| Compound | Symmetry | System | Theory | Result | lab value |
|---|---|---|---|---|---|
| Na<sub>2</sub>Ta<sub>4</sub>O<sub>11</sub> | R-3c | geometry: r2SCAN | HISS | theoretical minimum direct band gap 5.99 eV | smallest direct gap = 4.5 eV (powder, UV-vis diffuse reflectance) |
| Rb<sub>2</sub>Zn<sub>3</sub>(SeO<sub>3</sub>)<sub>4</sub> | P2<sub>1</sub>/c | geometry: r2SCAN | r²SCANh | theoretical minimum direct band gap 5.44 eV | - |
| CsB<sub>3</sub>O<sub>5</sub> | P2<sub>1</sub>2<sub>1</sub>2<sub>1</sub> | geometry: r2SCAN | DD-RSH-CAM with spin-orbit coupling | theoretical minimum direct band gap 10.08 eV | optical gap = 7.42 eV (absorption edge) |
| Be<sub>3</sub>Al<sub>2</sub>Si<sub>6</sub>O<sub>18</sub> | P6/mcc | - | r²SCAN+D3 | C<sub>33</sub> 291 GPa; C<sub>44</sub> 65.5 GPa; C<sub>66</sub> 90.3 GPa | C33 = 265 GPa (beryl, single crystal, 298 K, sea green beryl), C44 = 65.3 GPa (beryl, single crystal, 298 K), C66 = 86.6 GPa (beryl, single crystal, bending and twisting rods) |
| delta-TiH2 | Fm-3m | - | AM05 | cell length a 4.374 Å | a = 4.44 Å (fcc) |
| c-Zr<sub>3</sub>N<sub>4</sub> | I-43d | - | BEEF-vdW | enthalpy of formation -1.44 eV/atom | - |
| CaGeO3 perovskite | Pnma | - | rVV10 | cell length a 5.405 Å; unit-cell edge length b 7.575 Å; lattice constant c 5.347 Å | a = 5.27, b = 7.447, c = 5.261 Å (single crystal, 295 K, single-crystal X-ray diffraction, on the paper's own axes) |
| ErFeO3 | Pnma | - | HSEsol | ε<sub>∞</sub> 5.03 | - |
| CsCl-type TlBr | Pm-3m | - | OFR2 | C<sub>33</sub> 44.8 GPa; C<sub>44</sub> 10.0 GPa; C<sub>66</sub> 10.0 GPa | C44 = 7.54 GPa (cubic, single crystal, 298 K) |
| Re<sub>2</sub>P | Pnma | - | revPBE | C<sub>33</sub> 486 GPa; C<sub>44</sub> 204 GPa; C<sub>66</sub> 173 GPa | - |
| Zr5Pb3 | P63/mcm | - | vdW-DF3-opt2 | average volume per atom 23.3 Å3/atom | volume = 23.04 Å³/atom (diffraction) |
| ZnSc2S4 | Fd-3m | - | r²SCAN+D3 | cell length a 10.438 Å | a = 10.483 Å (spinel) |